| formula | space group | system | method | remark | theoretical electronic band gap [eV] | experiment |
|---|---|---|---|---|---|---|
| CdZnTe2 | R3m | (0001) in-plane biaxial strain of -0.75% | DFT-LDA | - | 0.70 | - |
| Mo2SSe2Te | P3m1 | - | GW (G₀W₀@PBE) | doubtful | 0.93 | - |
| RbAlSiO4 | P63 | same cell size and shape as KAlSiO4 | HSE06@PBE | - | 6.43 | - |
| W4CoNi | R-3m | - | DFT (PBEsol) | - | 0.00 | - |
| GdOBr | P4/nmm | -3% biaxial strain in the (001) plane | HSE06 hybrid DFT | - | 5.62 | - |
| Ge5SiN8 | F-43m | (001) in-plane biaxial strain of -1% | PBE+D3 | - | 1.91 | - |
| Janus SnSSe | - | (0001) in-plane biaxial strain of -2.4% | GW (G₀W₀@PBE) | - | 1.21 | SnSSe (alloy, P-3m1): band gap 1.59 eV (nanostructure, diffuse reflectance) |
| LiBaP | P-6m2 | same cell size and shape as LiBaAs | DFT-LDA | - | 0.56 | - |
| L12 Fe3Ni | - | (111) in-plane biaxial strain of -2.4% | DFT (PBE) | - | 0.00 | - |
| Sn2GeTe3 | P-3m1 | +2.4% uniaxial deformation along [1-100] | DFT-LDA | - | 0.00 | - |
| HfSn2S5Se | - | freestanding sheet, biaxially strained in plane by +2.4% | PBE0@PBE | - | 2.18 | - |
| WTiO4 | Cmmm | +1% uniaxial deformation along [001] | DFT (PBE) | - | 0.00 | - |
| cubic LaAlO3 | - | +1.5% uniaxial deformation along [110] | GW (G₀W₀@PBE) | - | 4.53 | unstrained LaAlO3 (R-3c): band gap 5.6 eV (single crystal, optical measurement) |
| rutile GeO2 | P42/mnm | -1% uniaxial strain along [100] | HSE06+D3(BJ) | - | 3.57 | unstrained GeO2 (rutile, P42/mnm): band gap 4.68 eV |
| CaMg2PBi | P3m1 | - | DFT (PBEsol) | - | 0.60 | - |
| W2MoO9 | Cmmm | (100) in-plane biaxial strain of -3% | HSE06@PBE | - | 1.95 | - |
| HfTaN2 | P-6m2 | P = 6 GPa | rSCAN | - | 0.00 | - |
| wurtzite AlAs | P63mc | - | GW (G₀W₀@PBE) | - | 2.41 | AlAs (F-43m): band gap 2.16 eV |
| spinel MgSc2S4 | - | +3% biaxial strain in (001), no Poisson relaxation | DFT (PBEsol) | - | 1.50 | unstrained MgSc2S4 (Fd-3m): band gap 3.0 eV (powder, 300 K, optical) |
| VNbCN | P3m1 | - | WC | - | 0.00 | - |
| Cd2Zn8S8TeSe | Pm | +0.75% uniaxial deformation along [100] | HSE06@PBE | - | 1.52 | - |
| Cd3ZnSe4 | P-43m | - | r2SCAN meta-GGA | - | 1.17 | - |
| MnP-type NiSi | Pnma | +3% biaxial strain in the (001) plane | WC | - | 0.00 | unstrained NiSi (Pnma): band gap 0 eV (a metal, no gap) |
| Li2H2SeO5 | P21 | -2.4% uniaxial deformation along [001] | HSE06@PBE | - | 6.25 | - |
| Ge4SSe2Te | Pm | -2% uniaxial deformation along [010] | rev-vdW-DF2 | - | 0.57 | - |
| YSc3AlN5 | Cm | - | HSEsol | - | 1.19 | - |
| PbHgSeTe | Pmm2 | - | DFT (PBEsol) | - | 0.00 | - |
| Al3Ga3N4As2 | Amm2 | - | r2SCAN meta-GGA | - | 0.00 | - |
| ScBN2 | P3m1 | - | AM05 | - | 1.95 | - |
| ScGaO3 | P63/mmc | - | PBE0 | - | 5.48 | - |
| ZrPt3Si4 | Pm | (001) in-plane biaxial strain of +3% | WC | - | 0.00 | - |
| MgZn2S3 | Pmm2 | - | HSE06@PBE | - | 3.43 | - |